Simulation summary

Calculations on AuNiO₂ [P4̄m2, #115] with DFT-PBEsol yield a density of 10.12 g/cc, an average nearest-neighbor distance ⟨dNN⟩ of 1.981 Å, a lattice parameter along the a axis of 2.920 Å, a c lattice constant of 11.07 Å and an average distance from the Au site to its 4 nearest neighbors of 2.148 Å.
With DFT-PBE, we obtain for ErS [F-43m] (-1.5% biaxial strain in the (001) plane) a density of 5.537 g/cc, an average nearest-neighbor distance ⟨dNN⟩ of 2.688 Å, a distance from erbium to the closest atom in its first coordination shell of 2.688 Å, a longest Er bond length in the first coordination shell of 2.688 Å and an out-of-plane strain normal to (001) of 2.289 %. Measurements on unstrained ErS (Fm-3m) find a density of 8.38 g/cm³.
With DFT-PBEsol, we obtain for rock-salt ZnO [Fm-3m] (-1% uniaxial strain along [110]) a density of 6.947 g/cc, an average nearest-neighbor distance ⟨dNN⟩ of 2.128 Å, a distance from oxygen to the closest atom in its first coordination shell of 2.128 Å, a longest O bond length in the first coordination shell of 2.148 Å and a ⟨ε⊥⟩ of 0.333 %. Experimentally, unstrained ZnO (rock salt, Fm-3m) has a density of 6.91 g/cm³.
Calculations on CdZnTe2 [P63mc] with DFT-PBE yield a density of 5.465 g/cc, an average nearest-neighbor distance ⟨dNN⟩ of 2.727 Å, a lattice parameter along the a axis of 4.520 Å, a c lattice constant of 14.87 Å and an average distance from the Te site to its 4 nearest neighbors of 2.777 Å.
With DFT-PBE, we obtain for Zn₅HgSe₂Te₄ [P3m1, #156] a density of 5.772 g/cc, an average nearest-neighbor distance ⟨dNN⟩ of 2.606 Å, a lattice parameter along the a axis of 4.311 Å, a c lattice constant of 21.38 Å and an average distance from the Zn site to its 4 nearest neighbors of 2.625 Å.
With PBE+D3(BJ), we obtain for B₄N₃As [P6̄m2, #187] a density of 2.911 g/cc, an average nearest-neighbor distance ⟨dNN⟩ of 1.621 Å, a lattice parameter along the a axis of 2.807 Å, a c lattice constant of 13.39 Å and an average distance from the As site to its 3 nearest neighbors of 1.621 Å.
With PBE+D3(BJ), we obtain for SnSSe [P2/m, #10] a density of 5.277 g/cc, an average nearest-neighbor distance ⟨dNN⟩ of 2.638 Å, a lattice parameter along the a axis of 5.931 Å, a lattice constant b of 3.756 Å, a c lattice constant of 6.491 Å and a ∠(a, c) of the conventional cell of 90.65 °.
With DFT-r2SCAN, we obtain for SnGeSiTe₆ [Cc, #9] a density of 5.277 g/cc, an average nearest-neighbor distance ⟨dNN⟩ of 2.622 Å, a lattice parameter along the a axis of 13.67 Å, a lattice constant b of 12.83 Å, a c lattice constant of 7.276 Å and a ∠(a, c) of the conventional cell of 103.7 °.
With DFT (LDA), we obtain for Au3Cu3Sb2 [Pmm2] a density of 12.57 g/cc, an average nearest-neighbor distance ⟨dNN⟩ of 2.613 Å, a lattice parameter along the a axis of 4.045 Å, a c lattice constant of 6.037 Å and a mean first-shell distance at the Au site of 2.886 Å.
Calculations on D019 Mg₃Al with DFT-r2SCAN yield a density of 2.025 g/cc, an average nearest-neighbor distance ⟨dNN⟩ of 3.028 Å, a lattice parameter along the a axis of 6.126 Å, a c lattice constant of 5.041 Å and an average distance from the Mg site to its 12 nearest neighbors of 3.074 Å.
Calculations on CdSiN₂ [P6̄m2, #187] with PBE+D3(BJ) yield a density of 4.934 g/cc, an average nearest-neighbor distance ⟨dNN⟩ of 1.947 Å, a lattice parameter along the a axis of 3.372 Å, a c lattice constant of 5.758 Å and an average distance from the Cd site to its 3 nearest neighbors of 1.947 Å.
With DFT-PBE, we obtain for InZn₃ [Pmm2, #25] a density of 6.797 g/cc, an average nearest-neighbor distance ⟨dNN⟩ of 2.765 Å, a lattice parameter along the a axis of 3.040 Å, a lattice constant b of 4.248 Å, a c lattice constant of 5.883 Å and an average distance from the In site to its 12 nearest neighbors of 3.105 Å.
Calculations on TiTaAg₂ [P2/m, #10] with DFT-PBE yield a density of 10.52 g/cc, an average nearest-neighbor distance ⟨dNN⟩ of 2.847 Å, a lattice parameter along the a axis of 4.931 Å, a lattice constant b of 2.848 Å, a c lattice constant of 5.258 Å and a ∠(a, c) of the conventional cell of 108.1 °.
With DFT-PBEsol, we obtain for TlGaSeTe [Fmmm] a density of 7.255 g/cc, an average nearest-neighbor distance ⟨dNN⟩ of 2.715 Å, a lattice parameter along the a axis of 6.598 Å, a lattice constant b of 11.38 Å, a c lattice constant of 11.72 Å and an average distance from the Tl site to its 10 nearest neighbors of 3.426 Å.
Calculations on MnCuP [Pnma, #62] with DFT (LDA) yield a density of 7.562 g/cc, an average nearest-neighbor distance ⟨dNN⟩ of 2.203 Å, a lattice constant b of 3.353 Å, a c lattice constant of 6.852 Å and an average distance from the Cu site to its 12 nearest neighbors of 2.508 Å.
With rev-vdW-DF2, we obtain for VPtS₂Se₂ [P3̄m1, #164] a density of 6.689 g/cc, an average nearest-neighbor distance ⟨dNN⟩ of 2.463 Å, a lattice parameter along the a axis of 3.555 Å, a c lattice constant of 10.62 Å and an average distance from the V site to its 6 nearest neighbors of 2.429 Å.
With DFT-PBE, we obtain for Co₂TiWO₈ [Amm2, #38] (remark: not the ground state) a density of 5.003 g/cc, an average nearest-neighbor distance ⟨dNN⟩ of 1.802 Å, a lattice parameter along the a axis of 6.490 Å, a lattice constant b of 5.765 Å, a c lattice constant of 8.473 Å and an average distance from the Ti site to its 4 nearest neighbors of 1.832 Å.
Calculations on La2ScGaO6 [P4/mmm] with DFT-PBE yield a density of 6.342 g/cc, an average nearest-neighbor distance ⟨dNN⟩ of 2.133 Å, a lattice parameter along the a axis of 4.020 Å, a c lattice constant of 7.914 Å and an average distance from the Ga site to its 6 nearest neighbors of 1.975 Å.
Calculations on GeF₂ (germanium(II) fluoride) [P2₁2₁2₁, #19] with DFT-PBEsol yield a density of 3.777 g/cc, an average nearest-neighbor distance ⟨dNN⟩ of 1.887 Å and an average distance from the Ge site to its 4 nearest neighbors of 2.059 Å. When it is measured, the density is 3.64 g/cm³ (orthorhombic, 298 K).
Calculations on BaPbZr₂O₆ [Amm2, #38] with DFT (LDA) yield a density of 7.240 g/cc, an average nearest-neighbor distance ⟨dNN⟩ of 2.151 Å, a lattice parameter along the a axis of 8.265 Å, a lattice constant b of 5.846 Å, a c lattice constant of 5.914 Å and an average distance from the Pb site to its 11 nearest neighbors of 2.913 Å.
With DFT-r2SCAN, we obtain for SnSiO4 [P2] a density of 3.364 g/cc, an average nearest-neighbor distance ⟨dNN⟩ of 1.700 Å, a lattice parameter along the a axis of 5.515 Å, a lattice constant b of 6.081 Å, a c lattice constant of 9.314 Å and a ∠(a, c) of the conventional cell of 91.81 °.
Calculations on ReMoO₆ [P4/mbm, #127] with DFT-r2SCAN yield a density of 5.907 g/cc, an average nearest-neighbor distance ⟨dNN⟩ of 1.880 Å, a lattice parameter along the a axis of 5.300 Å, a c lattice constant of 7.569 Å and an average distance from the Re site to its 6 nearest neighbors of 1.876 Å.
With DFT-PBEsol, we obtain for GeZnO₂ [Pmc2₁, #26] a density of 4.660 g/cc, an average nearest-neighbor distance ⟨dNN⟩ of 1.889 Å, a lattice parameter along the a axis of 3.194 Å, a c lattice constant of 5.059 Å and an average distance from the Ge site to its 4 nearest neighbors of 2.282 Å.
Calculations on BaZrIn3Sn3 [P4mm] with DFT-PBE yield a density of 7.045 g/cc, an average nearest-neighbor distance ⟨dNN⟩ of 3.241 Å, a lattice parameter along the a axis of 4.778 Å, a c lattice constant of 9.592 Å and an average distance from the Ba site to its 12 nearest neighbors of 3.482 Å.
Calculations on ordered Cd₀.₇₅Zn₀.₂₅Te [P4̄3m, #215] with DFT-PBEsol yield a density of 5.811 g/cc, an average nearest-neighbor distance ⟨dNN⟩ of 2.710 Å, a lattice parameter along the a axis of 6.390 Å and an average distance from the Te site to its 4 nearest neighbors of 2.769 Å.
With DFT-PBE, we obtain for ordered Mg₀.₅Zn₀.₅O [P3m1, #156] a density of 4.112 g/cc, an average nearest-neighbor distance ⟨dNN⟩ of 1.996 Å, a lattice parameter along the a axis of 3.280 Å, a c lattice constant of 10.55 Å and an average distance from the O site to its 4 nearest neighbors of 1.999 Å.
With DFT-PBEsol, we obtain for BIn₃As₄ [Amm2, #38] a density of 5.620 g/cc, an average nearest-neighbor distance ⟨dNN⟩ of 2.361 Å, a lattice parameter along the a axis of 4.064 Å, a lattice constant b of 8.168 Å, a c lattice constant of 11.66 Å and an average distance from the In site to its 4 nearest neighbors of 2.607 Å.
With DFT-PBE, we obtain for Ta₄TiNbC₂N₄ [P3m1, #156] a density of 11.87 g/cc, an average nearest-neighbor distance ⟨dNN⟩ of 2.218 Å, a lattice parameter along the a axis of 2.984 Å, a c lattice constant of 17.14 Å and an average distance from the Ti site to its 6 nearest neighbors of 2.225 Å.
Calculations on NbTiReWS₈ [Pmm2, #25] with r2SCAN+D3(BJ) yield a density of 5.787 g/cc, an average nearest-neighbor distance ⟨dNN⟩ of 2.411 Å, a lattice parameter along the a axis of 3.272 Å, a lattice constant b of 12.01 Å, a c lattice constant of 5.603 Å and an average distance from the Ti site to its 6 nearest neighbors of 2.423 Å.
With DFT-PBEsol, we obtain for LiLaO₂ [R3̄m, #166] a density of 5.268 g/cc, an average nearest-neighbor distance ⟨dNN⟩ of 2.417 Å, a lattice parameter along the a axis of 3.608 Å, a c lattice constant of 14.91 Å and an average distance from the Li site to its 6 nearest neighbors of 2.445 Å.
Calculations on BiSbSe₂Te [R3m, #160] with PBE+D3(BJ) yield a density of 7.094 g/cc, an average nearest-neighbor distance ⟨dNN⟩ of 2.939 Å, a lattice parameter along the a axis of 4.163 Å, a c lattice constant of 28.83 Å and an average distance from the Bi site to its 6 nearest neighbors of 3.054 Å. When it is measured, a = 4.16, c = 29.41 Å (powder XRD of crushed crystals).
Calculations on ordered Ba₀.₅Sr₀.₅Ge₃ [Fm3̄m, #225] with DFT-r2SCAN yield a density of 5.841 g/cc, an average nearest-neighbor distance ⟨dNN⟩ of 3.214 Å, a lattice parameter along the a axis of 9.091 Å and an average distance from the Ge site to its 12 nearest neighbors of 3.214 Å.